Computed values

* FePt3Ni4 (Immm, No. 71): SevenNet-0 (machine-learned potential) (remark: without LO-TO splitting) highest Γ-point phonon frequency 223 1/cm
* Ga4B2As3Sb3 (P3m1, No. 156), tin dopant on a gallium site (Sn_{Ga}) (site 2 of 4), 25% Sn substitution: DFT (PBEsol) computed HOMO-LUMO gap 0.000 eV
* Hf6GaP2 (P-62m, No. 189), (10-10) surface plane, 6.2 Å thick film: HISS average DOS within approximately ±0.2 eV of the Fermi level 0.882 states/eV per atom
* Ti2Al5 (P-1, No. 2): HSEsol average DOS within approximately ±0.4 eV of the Fermi level 0.415 states/eV per atom
* Mg2PbS3 (P-3m1), (11-20) surface, 3.8 Å film: WC (remark: doubtful: it includes the strain energy of another functional's geometry) γ_surf 0.55 J m-2
* scheelite-type ScVO4 (I41/a, No. 88), (101) surface plane, 8.8 Å thick film: HISS computed minimum direct band gap 5.222 eV [experiment: bulk ScVO4 (I41/amd): optical gap = 3.49 eV (77 K, lowest band of the luminescence excitation spectrum)]
* NbMoSe4 (Cm): GFN1-xTB (tight binding) (remark: doubtful: it relaxed to a cell whose proportions differ from the given one's by over 8%) average volume per atom 18.6 Å3/atom
* BaNi2Al9 (P6/mmm, No. 191), tin dopant on an aluminum site (Sn_{Al}) (2-fold site), 1 out of 18: MACE-MPA-0 (machine-learned potential) substitution energy E_sub 0.91 eV
* TiVAl2, (100)-cut slab, ~8 Å thick ({110} of the parent tetragonal lattice), outermost Al replaced by Tl: DFT-LDA (remark: doubtful) maximum atom-resolved spin moment 0.001 μ_B
* Mg3SSe2 (Cc): DFT (PBEsol) (remark: without LO-TO splitting) highest Γ-point phonon frequency 330 1/cm
* Ga7AlP8 (Pm, No. 6), neutral hydrogen interstitial (H_{i}), 32-atom supercell: HSE06 hybrid DFT computed maximum bandgap in the neighbourhood of the Fermi energy 1.051 eV, computed HOMO-LUMO gap 0.573 eV, total spin moment per cell 1 μ_B, maximum atom-resolved spin moment 0.078 μ_B
* Ag3Cu (P4/nmm, No. 129): DFT (PBEsol) average DOS within approximately ±0.4 eV of the Fermi level 0.288 states/eV per atom